In experiments on Rb2NiF4 (I4/mmm), the Néel temperature is 91 K. At the r2SCAN+U fit to orders, Monte Carlo level, K2NiF4-type Rb2NiF4 shows a Néel point from a spin-model fit to magnetic orders of 70 K.
According to r2SCAN, monoclinic Zn3Sn3As2P4 in No. 8 has an enthalpy of formation of -0.22 eV per atom.
At the r2SCAN+rVV10 level, Tl2Pb3Se4 in C2/m shows an enthalpy of formation of -0.55 eV per atom.
At the r2SCAN level, tetragonal BaMn2SnSb in No. 129 shows a magnetic moment of 0.00 μB per atom.
According to r2SCAN, orthorhombic K2PtBi in No. 38 has a cell volume per atom of 33.1 Å³ per atom.
At the r2SCAN+U level, cubic K2CoF6 in No. 225 shows an enthalpy of formation of -2.50 eV per atom.
At the HSE06 level, tetragonal Mg2BeP2 in No. 122 shows a calculated smallest direct gap of 0.63 eV and a calculated density of 2.50 g cm⁻³.
At the PBE level, tetragonal ErIrSi3 in No. 107 (remark: 4f moments left out) shows a magnetic moment of 0.00 μB per atom.
According to r2SCAN+U, Ca4MnO5 in I4/m has a calculated density of 3.72 g cm⁻³.
According to r2SCAN, hexagonal Sc3Pd3SbAs2 in No. 189 has a calculated electronic band gap of 0.00 eV.
According to r2SCAN, cubic ScNi3N in No. 221 has an enthalpy of formation of -0.32 eV per atom.
At the PBE level, orthorhombic Sm3Zn11 in No. 71 shows an enthalpy of formation of -0.34 eV per atom.
According to HSE06, rhombohedral LiAlS2 in No. 166 has a calculated electronic band gap of 3.49 eV.
According to PBE, Cs2KAs in P63/mmc has a calculated density of 3.42 g cm⁻³, an energy relative to the most stable decomposition products of -9 meV atom⁻¹ and a cohesive energy per atom of 1.61 eV per atom.
According to r2SCAN+U, monoclinic Cs12Cr5O16F7 in No. 5 has a calculated density of 4.22 g cm⁻³ and an energy relative to the most stable decomposition products of 28 meV atom⁻¹.
At the r2SCAN level, monoclinic Gd2FeSc2Cl4 in No. 9 shows a cell volume per atom of 24.4 Å³ per atom.
Experiment gives Tl2MnSnTe4 (I-42m) a volume of 31.72 Å³/atom (175 K, diffraction). According to PBE, Tl2MnSnTe4 in I-42m has a cell volume per atom of 33.6 Å³ per atom.
According to r2SCAN, CaAlAsS in P3m1 has a cell volume per atom of 23.4 Å³ per atom.
At the r2SCAN+U level, Ruddlesden-Popper Sr3Cr2O7 shows an enthalpy of formation of -2.73 eV per atom.
At the r2SCAN+rVV10 level, rhombohedral BeZr6I12 in No. 148 shows a magnetic moment of 0.00 μB per atom.
In experiments on MnCoSi (Pnma), the volume is 12.27 Å³/atom (diffraction). At the r2SCAN level, hexagonal MnCoSi in No. 189 shows a cell volume per atom of 12.0 Å³ per atom.
According to PBE, cubic Cs3CoI5 in No. 215 has a maximum magnetic moment on an individual atom of 2.31 μB, a volume magnetization μ_0M of 0.07 T and an energy advantage of parallel spin alignment over the best alternative arrangement of 0.0 meV per magnetic atom.
According to PBE, Na2BeO2 in Ibam has a magnetic moment of 0.00 μB per atom.
At the r2SCAN level, tetragonal KCuWS4 in No. 82 shows a calculated density of 3.89 g cm⁻³, an energy relative to the most stable decomposition products of -6 meV atom⁻¹ and a cohesive energy per atom of 4.36 eV per atom.